DFT results

| crystal | space group | case | functional | remark | result | experiment |
|---|---|---|---|---|---|---|
| MoBiO$_4$ | Pnc2, orthorhombic | - | DFT-r2SCAN | - | unit-cell parameter a 5.193 angstrom; unit-cell edge length b 5.449 angstrom; lattice parameter c 5.582 angstrom; density 7.755 g/cc; average nearest-neighbor distance ⟨d$_{NN}$⟩ 1.936 angstrom; shortest nearest-neighbor distance 1.849 angstrom | - |
| SrMnSb$_2$ | P4/nmm, tetragonal | (101) surface plane, 12.2 Å film | DFT-PBEsol | not the ground state | workfunction 3.96 eV | - |
| Mg$_2$Zn$_3$Se$_3$Te$_2$ | Cm, monoclinic | - | GW (G₀W₀@r2SCAN) | - | calculated max. energy gap near E$_F$ 2.652 eV; calculated ε(lowest unoccupied) − ε(highest occupied) 2.652 eV | - |
| Pt$_2$NiCu$_5$ | Pbam, orthorhombic | neutral copper on the platinum site, 32-atom cell | SOGGA | - | DOS near E$_F$ (about ±0.4 eV) 0.769 states/eV per atom | - |
| Mn2Ag2AlS6 | - | (010) film, about 10 Å thick (on the ordered crystal's own axes), with Se for the outermost S | PBEsol+DMFT | - | calculated band gap E$_g$ 0.00 eV | - |
| TiS$_3$ | P2$_1$/m, monoclinic | aluminum substitutional on titanium, 1 in 8 | optB88-vdW | doubtful | total magnetization of the cell 0.001 μB; largest local spin magnetic moment μ$_{spin}$ 0.000 μB | - |
| V$_2$Ru$_3$Ge$_2$ | R3m, rhombohedral | (11$\bar{2}$0) surface plane, 6.2 Å film | DFT-PBEsol | - | DOS near E$_F$ (about ±0.2 eV) 0.845 states/eV per atom | - |
| Ti$_5$InBi$_2$ | I4/mcm, tetragonal | (100) surface plane, 10.6 Å film | SevenNet-0 (machine-learned potential) | - | specific surface energy 1.01 J/m² | - |
| CuGeAsSe | R3m | (11-20) surface, 3.9 Å film | DFT-HSE06 | - | calculated lowest direct bandgap 1.724 eV | - |
| ScAgSe$_2$ | P$\bar{3}$m1, trigonal | (10$\bar{1}$0) surface plane, 16.7 Å film | DFT-r2SCAN | - | EA 4.55 eV | - |
| In$_6$Al$_2$P$_5$As$_3$ | P1, triclinic | neutral indium vacancy (site 2 of 6), 32-atom cell | DFT-HSE06 | doubtful | total magnetization of the cell 0.500 μB; largest local spin magnetic moment μ$_{spin}$ 0.306 μB | - |
| RuSn | Pm$\bar{3}$m, cubic | (110) surface plane, 18.1 Å film | DFT-r2SCAN | - | specific surface energy 0.99 J/m² | - |
| In2GaAlN4 | P-42m | neutral Ga vacancy, 32-atom cell | PBEsol+SOC | - | total magnetization of the cell 2.999 μB; largest local spin magnetic moment μ$_{spin}$ 0.400 μB; magnitude of the largest atomic orbital magnetic moment 0.001 μB | - |
| HfTiO4 | Pnc2 | neutral Ti vacancy, 24-atom cell | MS1 | - | total magnetization of the cell 4 μB; largest local spin magnetic moment μ$_{spin}$ 0.657 μB | - |
| Hf$_2$AgS$_4$ | Fd$\bar{3}$m, cubic | gold substitutional on silver, 12.5% Au | DFT-PBEsol | - | DOS near E$_F$ (about ±0.4 eV) 0.350 states/eV per atom | - |
| Zr$_5$Si$_2$As | Fmmm, orthorhombic | tungsten substitutional on zirconium (4-fold site), 1 in 20 | r2SCAN+SOC | - | DOS near E$_F$ (about ±0.4 eV) 0.709 states/eV per atom | - |
| Sc$_2$Ni$_2$BiSb | R3m, rhombohedral | selenium substitutional on antimony, 14.3% Se | DFT-PBEsol | - | calculated max. energy gap near E$_F$ 0.218 eV; calculated ε(lowest unoccupied) − ε(highest occupied) 0.000 eV | - |
| Zr3TiMoC5 | Cm | neutral Ti-on-Zr antisite (site 3 of 3), 30-atom cell | TASK | doubtful: the cells may differ in a second way, such as a distortion that only some of them made, so their differences needn't come from the stated change | DOS near E$_F$ (about ±0.4 eV) 0.178 states/eV per atom | - |
| KCuHfS$_3$ | Cmcm, orthorhombic | - | PET-OMat-S (machine-learned potential) | - | ΔE$_f$ -1.29 eV per atom | - |
| anticotunnite Li$_2$O | - | (010) surface plane, 7.7 Å film | DFT-HSE06 | - | calculated band gap E$_g$ 3.88 eV | bulk Li2O (Fm-3m): band gap = 8.0 eV |
| Ta$_3$Nb$_4$CN$_6$ | P3m1, trigonal | - | DFT-HSE06 | - | ΔE$_f$ -1.15 eV per atom | - |
| MgZrTiO5 | Cmc21 | - | DFT-PBEsol | - | G$_{VRH}$ 63.81 GPa; polycrystalline Young's modulus (Hill) 167.9 GPa; ν$_{VRH}$ 0.315 | - |
| Zr$_2$Ni$_3$CuGa$_2$ | P3m1, trigonal | (11$\bar{2}$0) surface plane, 10.2 Å film | vdW-DF3-opt2 | - | workfunction 4.55 eV | - |
| WSi$_4$C$_5$ | R3m, rhombohedral | tin substitutional on silicon (site 4 of 4), 1 in 16 | r2SCAN+SOC | doubtful: it includes the strain energy of another functional's geometry | ΔE$_{sub}$ 2.97 eV | - |